Computed values

- Y2CF2 (P-3m1, No. 164), (11-20) face, 5.4 Å film: r²SCAN+D3(BJ) calculated smallest direct gap 0.778 eV
- ordered In0.25Ga0.75, (100)-oriented film, about 8 Å thick ({110} on the underlying tetragonal axes), with Sn for the outermost Ga: PBEsol density of states within about 0.2 eV of the Fermi level 0.475 states/eV per atom
- Sc2Zr3N4 (P-3m1, No. 164), (10-10) face, 8.3 Å film: PBEsol work function 3.5 eV
- Ir7Rh2 (P-31m, No. 162), (11-20) face, 7.0 Å film: r²SCAN+D3(BJ)+SOC (remark: doubtful: it includes the strain energy of another functional's geometry) surface energy 3.5 J/m²
- CaAgBi (P63mc): r2SCAN volume 27 Å³ per atom
- MoSeTe (Imm2, No. 44), two-dimensional structure, 2 layers: rVV10 electron affinity 4.1 eV
- MnFeAl2 (I-4m2, No. 119), neutral aluminum monovacancy (VAl) (site 1 of 2), 36-atom cell, from the pure elements: r²SCAN+rVV10 (remark: doubtful: it includes the strain energy of another functional's geometry) formation energy 2.1 eV
- CrFeAs (P-62m, No. 189), tungsten on the chromium site (WCr), 1 in 9: PBEsol (remark: not the ground state) substitution energy 0.2 eV
- Ca5MgS6 (C2/m, No. 12): HSE12s calculated smallest direct gap 4.266 eV
- Y2Pd6B (Fm-3m, No. 225), neutral palladium on the yttrium site (PdY), 36-atom cell, from the pure elements: r²SCAN-L (remark: doubtful: it includes the strain energy of another functional's geometry) formation energy 1.9 eV
- scheelite ScVO4, (001) face, 5.3 Å film: r²SCAN+D3(BJ)-ATM calculated band gap 3.3 eV [measured: bulk ScVO4 (I41/amd): optical gap 3.49 eV (77 K, lowest band of the luminescence excitation spectrum)]
- SnTe3 (P4/mmm, No. 123), indium on the tin site (InSn), 1 in 8: PBEsol substitution energy 0.0 eV
- 1T-TaTe2 (P-3m1, No. 164): LDA density of states within about 0.2 eV of the Fermi level 0.612 states/eV per atom, mean Fermi velocity 4.995 10⁵ m/s
- BaCaZn (C2/m, No. 12), (010) face, 4.4 Å film: r2SCAN work function 2.4 eV
- AlB2-type TaB2 (P6/mmm, No. 191), tungsten on the tantalum site (WTa), 1 in 8: LAK density of states within about 0.4 eV of the Fermi level 0.310 states/eV per atom
- MgTmSn (I4/mmm), (100) surface, 4.4 Å film: PBEsol density of states within about 0.2 eV of the Fermi level 3.447 states/eV per atom, spin polarisation near the Fermi level -76.46 %, largest spin moment on one atom 1.256 μB
- Co7Pt6 (R-3m, No. 166): r2SCAN volume 13 Å³ per atom
- CoCu3Al4 (P4/mmm, No. 123), (110) face, 8.2 Å film: WC density of states within about 0.2 eV of the Fermi level 0.339 states/eV per atom, spin polarisation near the Fermi level -20.44 %, largest spin moment on one atom 0.550 μB
- Rh2Pt (Pnma, No. 62), (100) face, 8.1 Å film: AM05 density of states within about 0.2 eV of the Fermi level 1.992 states/eV per atom
- NbWCo6 (P-6m2, No. 187): r2SCAN density of states within about 0.4 eV of the Fermi level 0.830 states/eV per atom
- Li2Mg2BiAs (P-4m2, No. 115), tin on the bismuth site (SnBi), 25% Sn: HSE06 calculated widest gap near the Fermi level 0.504 eV, calculated gap between filled and empty levels 0.000 eV
- Sc3As2Te (P63/mmc), neutral As vacancy, 48-atom cell: TM density of states within about 0.4 eV of the Fermi level 0.367 states/eV per atom
- SnPSe3 (P2_1/c, No. 14), gallium on the tin site (GaSn), 1 in 8: r2SCAN lattice constant a 7.147 Å, lattice constant b 7.707 Å, lattice constant c 12.17 Å, mean distance from the doped site to its 10 nearest neighbours 3.278 Å, change in volume per atom -1.241 %
- Y5Au4Al (P4/mmm, No. 123): r2SCAN density of states within about 0.2 eV of the Fermi level 0.512 states/eV per atom
- ordered Cs0.5Rb0.5SbS2 (C2, No. 5): optPBE-vdW mean electron effective mass 0.65 electron masses
- PbBiVO5 (P-1, No. 2), neutral vanadium monovacancy (v_V), 32-atom cell: BEEF-vdW net spin moment of the cell 1 μB, largest spin moment on one atom 0.330 μB
- MgRuAs (Pnma, No. 62): HISS density of states within about 0.4 eV of the Fermi level 0.349 states/eV per atom
- rock-salt SnSe (Fm-3m), Ge substituting for Se, 1 in 16: PBEsol lattice constant a 5.915 Å, mean distance from the doped site to its 6 nearest neighbours 2.850 Å, change in volume per atom -1.486 %
- LuTaO4 (C2/m, No. 12), (001) face, 13.4 Å film: HSE06 calculated smallest direct gap 5.659 eV
- AgGaTe2 (silver gallium telluride) (I-42d, no. 122), beryllium replacing silver, 1 of 8 replaced: HSE06 (remark: doubtful) substitution energy 1.2 eV
- NbMoO5 (P4/nmm), F substituting for O (next to 1 Nb), 1 in 20: r²SCAN+D3(BJ)-ATM+SOC density of states within about 0.4 eV of the Fermi level 0.351 states/eV per atom
- HgZn2Te3 (Cm), Cl substituting for Te (site 1 of 6), 1 in 18: HSE06 (remark: doubtful: it includes the strain energy of another functional's geometry) substitution energy 0.6 eV